Compound & Space group & Functional & Remark & Result & expt. \\
\hline
sodium hexachloromolybdate(III) (Na₃MoCl₆) & P3̄1c & r2SCAN+rVV10 & - & maximum local magnetic moment 2.06 μ_B; saturation magnetization 0.00 T; E(lowest non-FM order) − E(FM) -1 meV per magnetic atom & - \\
SrY₂O & R3̄m & r2SCANh & - & maximum local magnetic moment 0.14 μ_B; saturation magnetization 0.00 T & - \\
NpCoPt & Imma & r2SCAN & - & maximum local magnetic moment 3.85 μ_B; saturation magnetization 0.65 T; Fermi-level spin polarization magnitude 83 %; E(lowest non-FM order) − E(FM) -52 meV per magnetic atom & - \\
USb & Pm-3m & r2SCAN & - & maximum local magnetic moment 2.72 μ_B; saturation magnetization 0.66 T; Fermi-level spin polarization magnitude 58 %; E(lowest non-FM order) − E(FM) 136 meV per magnetic atom & USb (phase not stated): ordered moment 2.82 μB (for U, 4.2 K) \\
CeCuGe & P6₃/mmc & r2SCAN & the magnetic order is undecided & maximum local magnetic moment 0.97 μ_B; saturation magnetization 0.19 T; Fermi-level spin polarization magnitude 79 %; E(lowest non-FM order) − E(FM) 3 meV per magnetic atom & ordered moment 1.11 μB (for Ce, 1.5 K, neutron powder diffraction), saturation moment per atom 0.4 μB (powder, 4.2 K, magnetization to 35 T extrapolated to zero field) \\
scheelite-type europium(II) molybdate & - & r2SCAN & - & maximum local magnetic moment 6.57 μ_B; saturation magnetization 0.98 T; E(lowest non-FM order) − E(FM) 13 meV per magnetic atom & - \\
cubic CsFeO₂ & - & r2SCAN+U & - & maximum local magnetic moment 3.64 μ_B; saturation magnetization 0.00 T; E(lowest non-FM order) − E(FM) -399 meV per magnetic atom & CsFeO2 (Pbca): ordered moment 3.9 μB (for Fe, neutron powder diffraction) \\
Fe₉Co₇ & Pm3̄m & PBEsol & - & maximum local magnetic moment 2.70 μ_B; saturation magnetization 2.39 T; Fermi-level spin polarization magnitude 47 %; E(lowest non-FM order) − E(FM) 89 meV per magnetic atom & - \\